{"compound": "GaTi₃C₂ MAX phase", "system": "(202̄1) surface plane", "method": "r2SCAN meta-GGA", "surface energy [J/m²]": 2.23}
{"compound": "CuHgTe2", "space_group": "I-42d", "system": "type: NaFeO2", "method": "the relaxation of a second structure type (r2SCAN)", "computed functional's gap in the α-NaFeO2-type form [eV]": 0.00}
{"compound": "MnRh", "space_group": "Pm-3m", "method": "r2SCAN meta-GGA", "volume [Å³ per atom]": 14.0, "observed": "volume 14.10 Å³/atom (diffraction)"}
{"compound": "HfZnAl", "space_group": "Imma", "method": "OFR2", "volume [Å³ per atom]": 16.2}
{"compound": "ZnW2O6", "space_group": "Pmn21", "method": "r2SCAN+U", "shear modulus [GPa]": 74, "Young's modulus [GPa]": 191}
{"compound": "Ti₅ON₄", "space_group": "Immm", "method": "r2SCAN meta-GGA", "density [g/cm³]": 5.42, "energy above competing phases [meV/atom]": 35, "cohesive energy [eV/atom]": 6.62, "states at Fermi level [per eV per atom]": 0.50}
{"compound": "Ag₃AsS₄", "space_group": "Pmn2₁", "system": "gap: HSE06, wavelength: 589, thickness: 500", "method": "r2SCAN+rVV10 with independent particles and HSE06's gap", "spread of the onset of absorption between polarisations [eV]": 0.34, "absorption coefficient at 589 nm [per μm]": 3.24, "limiting solar efficiency of a film 500 nm thick [%]": 24.1, "electronic permittivity by independent particles": 7.15}
{"compound": "AlTh₃C₃", "space_group": "P4/mmm", "method": "r2SCAN meta-GGA", "net moment [μB per atom]": 0.00}